First-principles data

Within HSE, an Y(Ca) center in Ca2Al2O5 (space group Ima2) (1 in 8) is found to have a calculated widest band gap in the vicinity of the Fermi level of 3.403 eV, a calculated energy gap between occupied and unoccupied states of 1.330 eV and a net μ_spin per cell of 1 Bohr magnetons.
In the lab, undoped CaSnO3 (Pnma) shows a band gap of 4.4 eV (powder, diffuse reflectance). Within HSE, a neutral Ca vacancy in CaSnO3 (space group P21/c) (40-atom cell) is found to have a calculated widest band gap in the vicinity of the Fermi level of 2.415 eV, a calculated energy gap between occupied and unoccupied states of 0.409 eV, a net μ_spin per cell of 2 Bohr magnetons and a maximum atom-resolved spin moment of 0.673 Bohr magnetons.
Within HSE, Sc3GaO6 (space group R-3) is found to have a calculated widest band gap in the vicinity of the Fermi level of 6.260 eV and a calculated energy gap between occupied and unoccupied states of 6.260 eV.
Within HSE, a Ge(Bi) center (site 2 of 2) in SrBi2ZrO6 (space group R3) (1 in 8) is found to have a calculated widest band gap in the vicinity of the Fermi level of 2.127 eV, a calculated energy gap between occupied and unoccupied states of 2.127 eV, a net μ_spin per cell of 1 Bohr magnetons and a maximum atom-resolved spin moment of 0.136 Bohr magnetons.
Within optB88-vdW, LuO2 (space group C2/m) is found to have a calculated widest band gap in the vicinity of the Fermi level of 3.689 eV and a calculated energy gap between occupied and unoccupied states of 3.689 eV.
Sc4InAl2N7 (space group Cm) was studied in r²SCAN, where its calculated widest band gap in the vicinity of the Fermi level equals 1.341 eV and its calculated energy gap between occupied and unoccupied states equals 1.341 eV.
A neutral As(Al) center (site 2 of 2) in In2Al3P2As3 (space group C2) (30-atom cell) was studied in HSE, where its calculated widest band gap in the vicinity of the Fermi level equals 0.962 eV and its calculated energy gap between occupied and unoccupied states equals 0.962 eV.
Experimentally, undoped BiGaTeO6 (P312) has a band gap of 3.49 eV (298 K, UV-vis diffuse reflectance). An Al(Ga) center in BiGaTeO6 (space group P312) (1 in 6) was studied in HSE, where its calculated widest band gap in the vicinity of the Fermi level equals 3.634 eV and its calculated energy gap between occupied and unoccupied states equals 3.634 eV.
Within SCAN, a neutral Ga vacancy (site 5 of 5) in Ga7AlP6As2 (space group Cmm2) (32-atom cell) is found to have a calculated widest band gap in the vicinity of the Fermi level of 1.423 eV and a calculated energy gap between occupied and unoccupied states of 0.000 eV.
Experiment gives undoped GaN (wurtzite, P63mc) a band gap of 3.44 eV (300 K). An Al(Ga) center in rocksalt GaN (space group Fm-3m) (6.25% Al) was studied in HSE, where its calculated widest band gap in the vicinity of the Fermi level equals 2.031 eV and its calculated energy gap between occupied and unoccupied states equals 2.031 eV.
A Rh(Y) center in thortveitite-type Y2Si2O7 (1 in 6) was studied in HSE, where its calculated widest band gap in the vicinity of the Fermi level equals 4.181 eV and its calculated energy gap between occupied and unoccupied states equals 4.181 eV.
Within BEEF-vdW, P substituting for S (site 1 of 2) in GaSH (space group P1) (1 in 8) is found to have a calculated widest band gap in the vicinity of the Fermi level of 1.669 eV and a calculated energy gap between occupied and unoccupied states of 0.092 eV.